Computed values

orthorhombic InCuSSe (space group I2₁2₁2₁, #24), uniaxially strained by -1.5% along [001]; B3PW91; computed E_g 1.28 eV [expt.: unstrained InCuSSe (alloy, I-42d): band gap = 1.2 eV]
trigonal Zn₃Ca₃S₅Se (space group P3m1, #156); DFT-LDA; computed E_g 1.51 eV